First-principles data

Task: estimate the r²SCAN result for CrP [Pnma].
Answer: G-modulus 92 GPa and Young's modulus of elasticity 205 GPa

Task: estimate the GGA-PBE result for Cs₃Ca₂H₇ [No. 139].
Answer: net magnetization 0.00 μB per atom

Q: What does r²SCAN give for U₃ZrN₄ [No. 221]?
A: The net magnetization is 0.00 μB per atom.

Q: What does GGA-PBE give for NaAg3O2 [Ibam]?
A: The mass density is 6.32 g/cm³, the energy relative to competing phases is -24 meV atom⁻¹ and the cohesive energy of the solid is 2.96 eV/atom.

Task: estimate the r²SCAN result for ordered Zr₀.₅Ti₀.₅F₃ [No. 225].
Answer: mass density 3.03 g/cm³ and cohesive energy of the solid 5.66 eV/atom

Q: What does r²SCAN give for Mn3Co2NiAs3 [Amm2]?
A: The net magnetization is 1.09 μB per atom.

Q: What does r2SCAN+rVV10 give for LaNi₅P₃ [No. 63]?
A: The mean atomic volume is 13.2 Å3/atom.
In the lab, it shows a volume of 13.62 Å³/atom (diffraction).

Task: estimate the r2SCAN+rVV10 result for NaAgBi₂Te₄ [No. 74].
Answer: mean atomic volume 30.4 Å3/atom

Q: What does r²SCAN give for Ti₄O₅ [No. 87]?
A: The mean atomic volume is 10.0 Å3/atom.

Task: estimate the r2SCAN+D4 result for (SF₃)(AsF₆) [No. 173].
Answer: mass density 2.81 g/cm³ and energy relative to competing phases 9 meV atom⁻¹

Q: What does r²SCAN give for (CNCl)₃(CO₂) [No. 25]?
A: The mean atomic volume is 20.2 Å3/atom.

Q: What does GGA-PBE give for MnFeP₄ [No. 10]?
A: The mean atomic volume is 13.0 Å3/atom.

Q: What does DD-r2SCANH with spin-orbit coupling give for TlSrHfTaO₆ [No. 216]?
A: The smallest vertical gap relative to the band gap Eg, both from DD-r2SCANH is 0.36 eV.

Task: estimate the r²SCAN result for Zr₅Ge₃C [No. 193].
Answer: enthalpy of formation -0.96 eV/atom

Task: estimate the GGA-PBE result for UAgP [P63/mmc].
Answer: site magnetic moment (max.) 2.41 Bohr magnetons, net magnetization 0.56 T, absolute value of the spin polarization at EF 52 % and E(lowest non-FM order) − E(FM) 14 meV per magnetic atom

Task: estimate the r²SCAN result for Ca3Mn4O8 [C2].
Answer: net magnetization 0.00 μB per atom

Task: estimate the r²SCAN result for Ba₂MgMoO₆ [No. 164].
Answer: mass density 5.99 g/cm³, energy relative to competing phases 24 meV atom⁻¹ and cohesive energy of the solid 5.71 eV/atom

Task: estimate the r²SCAN result for zirconium carbosulfide (Zr₂CS) [No. 166].
Answer: G-modulus 120 GPa and Young's modulus of elasticity 292 GPa

Task: estimate the r²SCAN result for KMgBe₃F₉ [No. 174].
Answer: enthalpy of formation -3.51 eV/atom

Task: estimate the GGA-PBE result for KAs₄O₆I [No. 191].
Answer: net magnetization 0.00 μB per atom

Task: estimate the r2SCAN+U result for Rb₂CoO₃ [No. 12].
Answer: computed direct gap Eg^dir 1.59 eV

Task: estimate the r²SCAN result for lanthanum oxytelluride (La₂O₂Te) [No. 164] (spin polarisation off).
Answer: computed energy gap 1.52 eV

Task: estimate the HSEsol result for AgCuB2S4 [Pc].
Answer: mean atomic volume 14.8 Å3/atom

Task: estimate the GGA-PBE result for DySI [R-3m] (remark: 4f moments left out).
Answer: net magnetization 0.00 μB per atom

Task: estimate the r²SCAN result for Ta₄VN₅ [No. 194].
Answer: computed energy gap 0.00 eV

Task: estimate the r2SCAN+rVV10 result for sodium metasilicate (Na₂SiO₃) [No. 36].
Answer: bulk modulus B 71 GPa

Task: estimate the r²SCAN result for Cs3TeI [R3c].
Answer: mean atomic volume 68.9 Å3/atom

Task: estimate the r2SCAN+rVV10 result for ZnAl₄TcS₈ [No. 8].
Answer: net magnetization 0.00 μB per atom

Q: What does HSE give for Rb₂CuP [No. 63]?
A: The computed direct gap Eg^dir is 1.84 eV, the mass density is 3.70 g/cm³ and the energy relative to competing phases is -22 meV atom⁻¹.

Task: estimate the GGA-PBE result for PdI5Cl [Ima2].
Answer: enthalpy of formation -0.15 eV/atom

Task: estimate the r2SCAN+U result for MnV₂O₅ [No. 63].
Answer: E(lowest non-FM order) − E(FM) -12 meV per magnetic atom

Task: estimate the HSE result for B₈Se₁₂S₃I₆ [No. 188].
Answer: computed energy gap 1.89 eV